Simulation summary

BaAl₂PbO₆ [#121]
functional: DFT (PBEsol)
density: 7.330 g/cm³
mean distance to the nearest neighbour: 2.042 Å
lattice constant a: 5.405 Å
lattice constant c: 7.668 Å
mean distance from the Pb site to its 4 nearest neighbours: 2.235 Å

VTe₂, two-dimensional crystal
functional: DFT (PBE)
net moment: 0.3 μB/atom

PbSiO₃ [#221]
functional: GLLB-SC
hole mass (harmonic mean over directions): 0.568 m_e

Sn3S5Se [Cm]
functional: HSE06@PBE
remark: doubtful: the k-points may have missed a band edge, or a crossing of bands
calculated band gap: 1.7 eV

GeSi₂N₄ [#11], +1% biaxial strain in the (100) plane, other dimensions held
functional: DFT (PBE)
energy relative to the unstrained cell: 3.442 meV/atom
mean in-plane stress, positive in tension: 5.017 GPa

VSi [#216]
functional: DFT (PBEsol)
net moment: 0.3 μB/atom

PtHgIn [P3m1], -2.4% biaxial strain in the (0001) plane
functional: rSCAN
density of states within about 0.2 eV of the Fermi level: 0.377 states/eV per atom

InBN₂ [#146], at 2.5 GPa
functional: r²SCAN+D3(BJ)
volume: 12 Å³/atom

InYAl₂N₄ [#111]
functional: SevenNet-0 (machine-learned potential)
shear modulus (Hill average): 56.97 GPa
Young's modulus (Hill average): 151.2 GPa
elastic constant C11: 192.4 GPa
elastic constant C12: 121.1 GPa
elastic constant C13: 120.1 GPa
elastic constant C33: 206.6 GPa

hcp Sn [#194]
functional: GFN1-xTB (tight binding)
volume: 20 Å³/atom
measured: Sn (I41/amd): volume 27.06 Å³/atom (298 K, diffraction)

SnGeHf2O8 [Cmm2], at 8 GPa
functional: DFT (r2SCAN)
mean electron mass: 0.47 m_e

Cs2ClBr [C2/m], -0.8% biaxial strain in the (001) plane
functional: HSE06@PBE
calculated smallest direct gap: 5.552 eV